{"compound": "NbZr3N4", "space_group": "Cmmm", "system": "+4.5% shear strain between [001] and [100]", "method": "RPBE", "theoretical energy band gap [eV]": 0.0}
{"compound": "MgSc2SiO6", "space_group": "P-6m2", "system": "at 3 GPa", "method": "GW (G0W0 from PBEsol)", "theoretical minimum direct band gap [eV]": 3.868}
{"compound": "CrTiCN", "space_group": "Cm", "system": "+3.6% biaxial strain parallel to (001)", "method": "SCAN", "theoretical energy band gap [eV]": 0.0}
{"compound": "tungsten triselenide (WSe3)", "space_group": "P4/ncc", "system": "-2% biaxial strain parallel to (001)", "method": "PBE+D3(BJ)", "cell volume per atom [A^3/atom]": 28}
{"compound": "ordered Hf0.5Zr0.5Br1.5Cl1.5", "space_group": "P31m", "system": "at 0.5 GPa", "method": "PBE+D3(BJ)", "volumetric strain [%]": -3.419}
{"compound": "Y8O8STe3", "space_group": "P4/mmm", "system": "at 4 GPa", "method": "PBEsol", "unit-cell parameter a [Å]": 3.807, "lattice parameter c [Å]": 23.89, "density [g/cm^3]": 6.015, "mean nearest-neighbor separation [Å]": 2.415, "min. S–1NN distance [Å]": 3.211, "maximum first-shell S–neighbour separation r_max [Å]": 3.936}
{"compound": "In3GaP4", "space_group": "P-4m2", "method": "GFN1-xTB (tight binding)", "min. optical phonon freq. at Γ (imag. as negative) [cm^-1]": 52.12}
{"compound": "NaI", "space_group": "Fm-3m", "system": "-1.5% uniaxial strain along [111]", "method": "PBE+D3", "cell volume per atom [A^3/atom]": 33, "lab value": "unstrained NaI (Fm-3m): volume = 33.90 Å³/atom (diffraction)"}
{"compound": "AgMnW2O8", "space_group": "C2/c", "method": "PBE+U", "highest spin magnetic moment among all atomic sites [μ_B]": 3.990}
{"compound": "CaPbO2", "space_group": "Pmma", "method": "PBEsol", "remark": "without LO-TO splitting", "highest phonon wavenumber at q = 0 (without LO–TO splitting) [cm^-1]": 326}
{"compound": "B6N5P", "space_group": "R32", "method": "GFN1-xTB (tight binding)", "reciprocal of the direction-averaged inverse hole effective mass [m_e]": 0.708, "Hill-averaged shear modulus G_H [GPa]": 73.88, "modulus of elasticity (Hill average) [GPa]": 185.0, "elastic constant C11 [GPa]": 763.7, "elastic constant C12 [GPa]": 245.4}
{"compound": "In3GaN3As", "space_group": "Amm2", "system": "sheared by +1.5% between the [001] and [100] axes", "method": "GFN1-xTB (tight binding)", "strain energy [meV per atom]": 0.263, "shear stress [GPa]": 0.314}